With PET-OMat-S (machine-learned potential), we obtain for CdCrSeTe in R3m, #160 (remark: without LO-TO splitting) a highest optical phonon frequency at Γ of 185 cm-1.

Calculations on ordered Sn0.25Ge0.75Te in Cm, #8 with LDA yield a V/N of 28 A^3/atom.

With PBE0, we obtain for alpha-vanadium(V) oxide a calculated minimum direct band gap of 4.401 eV. Measurements on V2O5 (Pmmn) find a smallest direct gap of 2.3 eV (powder, diffuse reflectance).

With r²SCAN+D3(BJ), we obtain for tin diselenide in P-3m1, #164 (on the lattice of PtSe2) (remark: doubtful: it relaxed to a cell whose proportions differ from the given one's by over 8%) a mean density of states in a window of roughly ±0.2 eV centred on EF of 0.098 states/eV per atom.

Calculations on Pb2TiFeO6 in P4/mmm, #123 with PBEsol yield a mean density of states in a window of roughly ±0.2 eV centred on EF of 0.177 states/eV per atom, a spin polarization P close to the Fermi level of -52.29 %, a modulus of rigidity (Hill average) of 90.85 GPa, an E_Hill of 231.8 GPa, a second-order elastic constant C11 of 266.4 GPa and a second-order elastic constant C12 of 117.2 GPa.

With r2SCAN, we obtain for ordered Ti0.5Hf0.5N in P-6m2, #187 a mean density of states in a window of roughly ±0.2 eV centred on EF of 0.482 states/eV per atom and a ⟨vF⟩ of 5.117 10⁵ m/s.

Calculations on ordered Ge0.2Si0.8C in I-4, #82 (-3% uniaxial strain along [110], other dimensions held) with PBE yield a me* of 0.31 m0.

With HSE06@PBE, we obtain for ordered Si0.5Ge0.5 in I-4m2, #119 a calculated E_gap of 1.0 eV. In the lab, Si0.5Ge0.5 (alloy, amorphous) shows an optical gap of 1.45 eV (film, hydrogenated a-Si,Ge:H, about 50 at.% Ge, glow discharge, Tauc plot).

Calculations on ordered InGa0.5Al0.5S3 in P-6m2, #187 with SCAN yield a me* of 0.15 m0.

With PBEsol, we obtain for W15Co in Pm-3m, #221 a formation energy per atom of 0.1 eV/atom.

With PBEsol, we obtain for lanthanum gallate in Imma, #74 (+1.5% biaxial strain in the (010) plane, other dimensions held) a strain energy Es of 6.757 meV per atom and a mean in-plane stress (negative in compression) of 5.976 GPa.

Calculations on Pd in Fm-3m with PBE yield a second-order elastic constant C44 of 63.56 GPa, a Hill-averaged Poisson ratio of 0.382, a longitudinal wave speed cL in a polycrystal of 4.419 km s⁻¹, a transverse elastic wave velocity in the polycrystal of 1.935 km s⁻¹ and a θD from elastic constants of 261.9 K. Experiment gives it a C44 of 72 GPa (cubic, single crystal, 298 K, adiabatic), a Poisson's ratio of 0.39 (fcc), a longitudinal speed of sound of 4540 m/s (fcc, 293 K), a transverse speed of sound of 1932 m/s (polycrystal, 293 K) and a Debye temperature of 275 K (fcc, calorimetric, approximate).

Calculations on Hf3Zr2CN4 in R3m, #160 (+2% biaxial strain in the (10-10) plane, other dimensions held) with PBEsol yield an average distance from each atom to its closest neighbor of 2.271 Å, a distance from hafnium to the closest atom in its first coordination shell of 2.240 Å and a maximum first-shell Hf–neighbour separation r_max of 2.346 Å.

With PBEsol, we obtain for Ni2PAs in Amm2 (+3% uniaxial strain along [010]) a V/N of 13 A^3/atom.

With PBEsol, we obtain for Mg2CdZn3Se6 in P3m1 (-1% biaxial strain in the (11-20) plane) an a of 4.074 Å, a cell length c of 20.05 Å, a density of 4.740 g cm⁻³, an average distance from each atom to its closest neighbor of 2.474 Å, a distance from zinc to the closest atom in its first coordination shell of 2.428 Å and a maximum first-shell Zn–neighbour separation r_max of 2.481 Å.

With r2SCAN, we obtain for ilmenite CoSnO3 in R-3 (on the lattice of MnSnO3) a calculated E_gap of 1.0 eV.